BiPbO2Br in I4mm, No. 107 by r²SCAN+rVV10 -> volume 20.2 Å³/atom
SnLiN in P3m1, No. 156 by vdW-DF-cx -> volume 15.0 Å³/atom
Mn2GdGeSi in I4mm, No. 107 by r2SCAN -> volume 17.7 Å³/atom
CuGaF6 in R32 by PBE -> volume 12.4 Å³/atom
WV2B2P2 in P63/mmc, No. 194 by r2SCAN -> volume 11.1 Å³/atom
KAsF6 in Fm-3m, No. 225 by PBE0 -> volume 21.4 Å³/atom; vs measured: KAsF6 (R-3): volume 14.17 Å³/atom (291 K, diffraction)
RbInCrF4 in Cm by r²SCANh -> volume 20.0 Å³/atom
CdLaLiAs2 in P-3m1, No. 164 by r2SCAN -> volume 24.1 Å³/atom
EuCo2Ge2 in I4/mmm by r2SCAN -> volume 16.5 Å³/atom
CrKF5 in Immm, No. 71 by r²SCAN+U -> volume 14.7 Å³/atom
Pb2O3 in P21/c, No. 14 by r²SCAN+rVV10 -> volume 15.3 Å³/atom; vs measured: volume 15.28 Å³/atom (diffraction)
TiAc2O2N2 in I4/mmm, No. 139 by r²SCANh -> volume 14.9 Å³/atom